DFT results

Zr2RuZn in P4/mmm by DFT-LDA => volume 16.9 Å³/atom
Cs2KCuF6 double perovskite by MACE-MPA-0 (machine-learned potential) => volume 19.0 Å³/atom
CdO in P3m1 by DFT (PBEsol) => volume 16.1 Å³/atom; vs observed: CdO (Fm-3m): volume 12.94 Å³/atom (diffraction)
NaNbO3 in P4mm by DFT (PBEsol) => volume 12.3 Å³/atom; vs observed: NaNbO3 (Pbcm): volume 11.88 Å³/atom (diffraction)
SrMgO2 in P4/nmm by B3PW91 => volume 13.8 Å³/atom
Sr3SeTe2 in P-3m1 by DFT (r2SCAN) => volume 35.4 Å³/atom
AlB3P2As2 in P3m1, (0001) in-plane biaxial strain of +1% by DFT (PBEsol) => volume 14.6 Å³/atom
Cs2Na3LiP2 in Pm by SG4 => volume 29.6 Å³/atom